When MgNbB<sub>4</sub> (magnesium niobium boride) in P6/mmm is calculated with isotropic Eliashberg theory in PBEsol, the isotropic Eliashberg T<sub>c</sub> is 3.2 K. We ran r2SCAN on Mg2BN2Cl in R-3m and found that its mean atomic volume is 13.4 Å³/atom. Experiment gives Mg2BN2Cl (Pbca) a volume of 14.26 Å³/atom (diffraction). We ran Boltzmann equation in r2SCAN+U on 3R-CuRhO<sub>2</sub> (temperature: 300) and found that its r2SCAN+U direction-averaged lattice thermal conductivity κ<sub>L</sub> at 300 K is 73.6 W m-1 K-1, its lattice thermal conductivity along the least conductive direction at 300 K (BTE, r2SCAN+U) is 68.00 W m-1 K-1, its κ<sub>L</sub>,max/κ<sub>L</sub>,min at 300 K from the r²SCAN+U phonon BTE is 1.12, its r2SCAN+U BTE mode-averaged phonon linewidth normalized by frequency at 300 K is 0.75 % and its proportion of κ<sub>lat</sub> due to intermode phonon tunnelling at 300 K (Boltzmann transport, r²SCAN+U) is 0.09 %. We ran r2SCAN+rVV10 on Ba<sub>2</sub>LaAg<sub>5</sub>Se<sub>6</sub> (barium lanthanum silver selenide) in C2/m and found that its mean atomic volume is 25.9 Å³/atom.